According to PET-MAD-S 1.6+D3(BJ) (machine-learned potential), ordered Hf0.5Zr0.5RhAs in R3m (remark: without LO-TO splitting) has a highest phonon wavenumber at q = 0 (without LO–TO splitting) of 236 1/cm.

At the PBEsol level, Al2InP2Sb in I-4m2 (P = 8 GPa) (remark: without LO-TO splitting) shows a highest phonon wavenumber at q = 0 (without LO–TO splitting) of 458 1/cm.

According to SevenNet-l3i5 (machine-learned potential), GaRu3 in Fm-3m (remark: without LO-TO splitting) has a highest phonon wavenumber at q = 0 (without LO–TO splitting) of 190 1/cm.

At the PBEsol level, CuIrMg4 in I422 (P = 2.5 GPa) (remark: without LO-TO splitting) shows a highest phonon wavenumber at q = 0 (without LO–TO splitting) of 314 1/cm.

At the HSE06 level, Cu2PtLa in R3m (cell parameters taken from LaNiCu2) (remark: without LO-TO splitting) shows a highest phonon wavenumber at q = 0 (without LO–TO splitting) of 241 1/cm.

At the HSE06 level, AuFeBa2N in P4/mmm (remark: without LO-TO splitting) shows a highest phonon wavenumber at q = 0 (without LO–TO splitting) of 580 1/cm.

At the LDA level, ordered ZnSi0.5Ge0.5Se3 in R3 (uniaxial strain ε = +1.5% along [0001]) (remark: without LO-TO splitting) shows a highest phonon wavenumber at q = 0 (without LO–TO splitting) of 370 1/cm.

At the r2SCAN level, Sc2CdO4 in R3m (remark: without LO-TO splitting) shows a highest phonon wavenumber at q = 0 (without LO–TO splitting) of 618 1/cm.

At the rVV10 level, vanadium disulfide (VS2) in R-3m (biaxial ε∥ = -1.6%, (0001) plane) (remark: without LO-TO splitting) shows a highest phonon wavenumber at q = 0 (without LO–TO splitting) of 432 1/cm. When unstrained VS2 (P-3m1) is measured, the highest zone-centre phonon is 390 cm⁻¹ (powder, 5 K, far-infrared absorption in a CsI pellet).

According to SevenNet-l3i5 (machine-learned potential), Ni8Ga in I4/mmm (remark: without LO-TO splitting) has a highest phonon wavenumber at q = 0 (without LO–TO splitting) of 250 1/cm.

At the PBEsol level, ZrSiC2 in P3m1 (P = 7.5 GPa) (remark: without LO-TO splitting) shows a highest phonon wavenumber at q = 0 (without LO–TO splitting) of 802 1/cm.

According to r2SCAN, AuAgLi6O2 in P-6m2 (remark: without LO-TO splitting) has a highest phonon wavenumber at q = 0 (without LO–TO splitting) of 702 1/cm.

According to r2SCAN, Pt2Mo-type VNi2 in Immm (-2.4% biaxial strain in the (001) plane, other dimensions held) (remark: without LO-TO splitting) has a highest phonon wavenumber at q = 0 (without LO–TO splitting) of 310 1/cm.

According to rVV10, ZrY2N2 in R-3m (remark: without LO-TO splitting) has a highest phonon wavenumber at q = 0 (without LO–TO splitting) of 442 1/cm.

According to r2SCAN, Ga3BP3Sb in Amm2 (remark: without LO-TO splitting) has a highest phonon wavenumber at q = 0 (without LO–TO splitting) of 606 1/cm.

At the r2SCAN level, AlB2-type niobium diboride (biaxial ε∥ = -1.6%, (10-10) plane) (remark: without LO-TO splitting) shows a highest phonon wavenumber at q = 0 (without LO–TO splitting) of 850 1/cm.

At the rigid-ion Morse (force field) level, K2NiF4-type dicalcium silicate (remark: without LO-TO splitting) shows a highest phonon wavenumber at q = 0 (without LO–TO splitting) of 844 1/cm.

According to MACE-MPA-0 (machine-learned potential), aluminum niobate (AlNbO4) in F-43m (cell parameters taken from GaNbO4) (remark: without LO-TO splitting) has a highest phonon wavenumber at q = 0 (without LO–TO splitting) of 863 1/cm.

At the r2SCAN level, ordered Ta0.5Nb0.5W0.5Mo0.5 in I4/mmm (remark: without LO-TO splitting) shows a highest phonon wavenumber at q = 0 (without LO–TO splitting) of 248 1/cm.

At the HSE06 level, Sn2Ru2LaCa in P4mm (biaxial ε∥ = +3%, (001) plane) (remark: without LO-TO splitting) shows a highest phonon wavenumber at q = 0 (without LO–TO splitting) of 198 1/cm.

At the PBEsol level, In2Y2S in R-3m (remark: without LO-TO splitting) shows a highest phonon wavenumber at q = 0 (without LO–TO splitting) of 329 1/cm.

At the CHGNet 0.3.0 (machine-learned potential) level, VRb2Cl3F in Immm (uniaxial strain ε = +0.8% along [001]) (remark: not the ground state; without LO-TO splitting) shows a highest phonon wavenumber at q = 0 (without LO–TO splitting) of 317 1/cm.

According to PET-OMat-S+D3(BJ) (machine-learned potential), Zn4CdMgSe6 in Pmm2 (remark: without LO-TO splitting) has a highest phonon wavenumber at q = 0 (without LO–TO splitting) of 336 1/cm.

According to r2SCAN, BaHSCl in P63mc (remark: without LO-TO splitting) has a highest phonon wavenumber at q = 0 (without LO–TO splitting) of 2712 1/cm.